Q: What does DFT-LDA give for monoclinic SrHg2InSb [C2/m, monoclinic]?
A: The DOS within ~0.4 eV of EF is 0.300 states/eV per atom.

Q: What does r2SCAN+rVV10 give for the (110) surface of B2 ScAg [Pm-3m] (14.4 Å film) (remark: doubtful: it includes the strain energy of another functional's geometry)?
A: The surface energy is 1.44 J/m².

Task: estimate the optPBE-vdW result for cubic HfRhCuAl(110) surface [F-43m, cubic] (4.4 Å thick).
Answer: vacuum work function 4.14 eV

Q: What does DFT (PBEsol) give for Sr2In3GaO8 [R-3m]?
A: The transverse acoustic velocity vT in polycrystalline form is 2.289 km s⁻¹ and the Debye temperature from elastic constants is 316.6 K.

Task: estimate the PET-OMAD-S (machine-learned potential) result for neutral antisite Sn on the Ca sublattice in tetragonal CaZn2Sn2 [P4/nmm, tetragonal] (relative to the pure elements, supercell of 30 atoms).
Answer: defect formation enthalpy ΔHf 2.44 eV

Task: estimate the mTASK result for the (110) surface of Hf2Zn2Ga [Cmmm] (4.0 Å film).
Answer: DOS within ~0.2 eV of EF 0.427 states/eV per atom

Task: estimate the DFT (PBEsol) result for BeSiSb2 [I-42d].
Answer: frequency of the lowest Γ-point optical mode (negative values denote imaginary frequencies) 75.25 1/cm

Q: What does rev-vdW-DF2 give for a two-dimensional (2D) nanosheet of rhombohedral NbS2H [R3m, rhombohedral] (2-layer slab) (remark: doubtful)?
A: The ionisation energy is 6.38 eV.

Q: What does DFT (PBEsol) give for CaMg5Y4 [P4/mmm] (remark: without LO-TO splitting)?
A: The highest-frequency Γ mode without LO–TO splitting is 227 1/cm.

Q: What does r2SCANh give for Te replacing Br in tetragonal K2PtBr4 (potassium bromoplatinite) [P4/mmm, tetragonal] (sublattice concentration 1/16)?
A: The theoretical widest band gap in the vicinity of the Fermi level is 1.175 eV, the theoretical energy of the lowest unoccupied state relative to the highest occupied state is 1.175 eV and the total spin moment ms of the cell is 1 μ_B.

Task: estimate the r2SCAN meta-GGA result for Mg replacing Ni in rhombohedral Y2CoNiO6 [R-3, rhombohedral] (sublattice concentration 1/4).
Answer: energy of substitution -3.32 eV

Q: What does PBE0 give for triclinic GaAl2PSb2 [P1, triclinic]?
A: The theoretical widest band gap in the vicinity of the Fermi level is 1.444 eV and the theoretical energy of the lowest unoccupied state relative to the highest occupied state is 1.444 eV.

Q: What does optB88-vdW give for FeOBr [P2/c]?
A: The maximum site-projected spin moment is 3.684 μ_B.

Q: What does DFT (PBEsol) give for monoclinic ScHf2Zr3N6(010) surface [C2/m, monoclinic] (9.6 Å thick)?
A: The vacuum work function is 2.95 eV.

Task: estimate the HSE06 hybrid DFT result for Zr replacing Zn (site 3 of 3) in 6H-zinc monosulfide [P6_3mc, hexagonal] (sublattice concentration 1/18) (remark: doubtful).
Answer: total spin moment ms of the cell 2 μ_B and maximum site-projected spin moment 1.196 μ_B

Q: What does r2SCAN+rVV10 give for Sb replacing S in monoclinic Ba3SSe2 [C2/c, monoclinic] (sublattice concentration 1/6)?
A: The total spin moment ms of the cell is 1 μ_B and the maximum site-projected spin moment is 0.579 μ_B.

Task: estimate the r2SCAN meta-GGA result for rhombohedral ordered Sr0.5Ca0.5Sn3(0001) surface [R-3m, rhombohedral] (10.9 Å thick).
Answer: DOS within ~0.2 eV of EF 0.406 states/eV per atom

Q: What does DFT (PBEsol) give for S replacing O (next to 1 Nb and 2 Sc) in monoclinic wolframite scandium orthoniobate (sublattice concentration 1/16)?
A: The lattice parameter a is 4.922 Å, the b is 5.722 Å, the lattice parameter c is 5.114 Å, the mean dopant-site bond length (CN = 3) is 2.424 Å and the relative change in mean atomic volume is 4.081 %.

Experiment gives TiTe2 (P-3m1) a volume of 26.76 Å³/atom (diffraction).
Q: What does r2SCAN+D3(BJ)-ATM+SOC give for hexagonal TiTe2 (titanium(IV) telluride) [P6_3mc, hexagonal]?
A: The volume is 27.8 Å^3/atom.

Q: What does r2SCAN+D3(BJ) give for a two-dimensional (2D) nanosheet of monoclinic Cu2Sb2Se5 [C2/m, monoclinic] (1 layer thick)?
A: The DOS within ~0.2 eV of EF is 0.526 states/eV per atom.

Task: estimate the DFT (PBEsol) result for tetragonal KHBr2(100) surface [I4/mcm, tetragonal] (14.5 Å thick).
Answer: surface energy 0.11 J/m²

Task: estimate the vdW-DF-cx result for monoclinic Ti10CuSb5 [C2, monoclinic].
Answer: DOS within ~0.4 eV of EF 0.965 states/eV per atom

Task: estimate the r2SCAN meta-GGA result for rhombohedral CuInO3(11-20) surface [R3m, rhombohedral] (8.5 Å thick) (remark: doubtful: the cells may differ in a second way, such as a distortion that only some of them made, so their differences needn't come from the stated change).
Answer: surface energy 0.99 J/m²

Q: What does DFT-LDA give for monoclinic InSeF [C2/m, monoclinic]?
A: The volume is 20.5 Å^3/atom.